Crystal, Symmetry, System, Method, Remark, Result, measured
Ag4CuAu3Bi4, I-42m, -, HSE06 hybrid DFT, -, ΔH_f 0.0 eV atom⁻¹, -
Al₂In₃P₂As₃, Imm2, +4.5% shear strain between [100] and [001], BLYP, -, energy relative to the unstrained structure 6.947 meV/atom; shear stress 1.798 GPa, -
KCsH₂I₄, I422, -, DFT (PBEsol), -, minimum optical phonon frequency ω_min at the Γ point (imaginary modes negative) 19.75 cm-1; average electronic part of the relative permittivity 3.489; polarization-averaged long-wavelength refractive index 1.868; Δn (n_e − n_o) -0.276, -
Ga₄ZrLu₃La₂, C222, -, DFT (PBEsol), -, average volume per atom 24 Å3/atom, -
ZnZr₂, P6₃/mmc, -, DFT (PBEsol), -, ΔH_f -0.2 eV atom⁻¹, -
1T-NbTe₂, -, +0.75% uniaxial strain along [11-20], r2SCAN+D3(BJ), -, average volume per atom 27 Å3/atom, unstrained NbTe2 (C2/m): volume = 26.20 Å³/atom (diffraction)
Zr5Ga, P4/mmm, -, r2SCAN meta-GGA, -, theoretical density 6.636 g/cm3; average nearest-neighbor distance ⟨d_NN⟩ 3.061 Å; lattice constant a 3.234 Å; cell parameter along the c axis 12.58 Å; mean distance d_avg of the 12 nearest atoms from the Ga site 3.030 Å, -
NiMn₂Cr, P4/mmm, -0.75% uniaxial strain along [100], PET-OMat-S (machine-learned potential), without LO-TO splitting, top zone-centre optical mode 256 cm-1, -
PbCdF₆, R3̄, on the lattice of ZnPbF6, r2SCAN meta-GGA, -, minimum optical phonon frequency ω_min at the Γ point (imaginary modes negative) 81.03 cm-1; average electronic part of the relative permittivity 2.656; polarization-averaged long-wavelength refractive index 1.630; Δn (n_e − n_o) 0.005, -
ScYLa₂, Pmmm, -, HSE06 hybrid DFT, -, density of states N(E) averaged over approximately E_F ± 0.2 eV 0.860 states/eV per atom; mean magnitude of the group velocity on the Fermi surface 4.365 10⁵ m/s, -
ZnBeSe₂, Pmc2₁, -, DD-r2SCANH, -, computed lowest direct band-gap energy E_dir 3.969 eV, -
Al₂GaN₃, I4̄m2, -2% biaxial strain in the (001) plane, DFT-LDA, -, computed lowest direct band-gap energy E_dir 3.679 eV, "Al2GaN3 (alloy, P63mc): band gap = 4.87 eV (film, optical transmittance and reflectance)"